[DFT (r2SCAN)] Ga3Ir2Ti3 (P-62m, No. 189), in the Ti3Co2Ga3 lattice: calculated bandgap energy = 0.00 eV
[DSH] Hg2CdMg3Te6 (C2/m, No. 12): calculated bandgap energy = 1.62 eV
[LDA (VWN)] PtTa5 (Cmmm, No. 65): calculated bandgap energy = 0.00 eV
[hybrid DFT (HSE06)] Cd2Hg2SSeTe2 (Cmm2): calculated bandgap energy = 0.58 eV
[HSE03] ZrS (P4/nmm, No. 129), -1% isotropic strain within the (001) plane: calculated bandgap energy = 0.00 eV; vs experimental value: unstrained ZrS (NaCl type, Fm-3m): band gap 0 eV (a metal, no gap)
[DFT (r2SCAN)] Ac2NOBr (P3m1, No. 156): calculated bandgap energy = 1.96 eV
[DFT (PBEsol)] stannite SnMnCu2S4, +0.5% isotropic strain within the (110) plane: calculated bandgap energy = 0.00 eV; vs experimental value: unstrained SnMnCu2S4 (stannite, I-42m): band gap 1.59 eV (direct)
[hybrid DFT (HSE06)] Ni3Si (P63/mmc, No. 194): calculated bandgap energy = 0.00 eV; vs experimental value: Ni3Si (Pm-3m): band gap 0 eV (metallic, no gap)
[B3LYP] wurtzite AlN (P63mc, No. 186), shear strain of +3.38% between the [0001] and [11-20] directions: calculated bandgap energy = 6.17 eV; vs experimental value: unstrained AlN (wurtzite, P63mc): band gap 6.2 eV (300 K, direct)
[HSE03] GaRhNb6 (Pm-3, No. 200): calculated bandgap energy = 0.00 eV
[DFT (PBEsol)] γ-Si3N4 (Fd-3m, No. 227): calculated bandgap energy = 3.29 eV; vs experimental value: band gap 4.8 eV (c (cubic))
[hybrid DFT (HSE06)] GaAl4P2As3 (I-4m2), +1.5% uniaxial strain along [110]: calculated bandgap energy = 2.09 eV
[HSEsol] InBN2 (P-4m2, No. 115): calculated bandgap energy = 2.00 eV
[hybrid DFT (HSE06)] CoCeGe3 (I4mm, No. 107), -0.5% uniaxial strain parallel to [100]: calculated bandgap energy = 0.00 eV; vs experimental value: unstrained CoCeGe3 (I4mm): band gap 0 eV (a metal, no gap)
[DFT (PBEsol)] IrHfSi2 (Pmn21, No. 31): calculated bandgap energy = 0.00 eV
[r2SCAN+rVV10] PtCu3Al4 (P4/mmm): calculated bandgap energy = 0.00 eV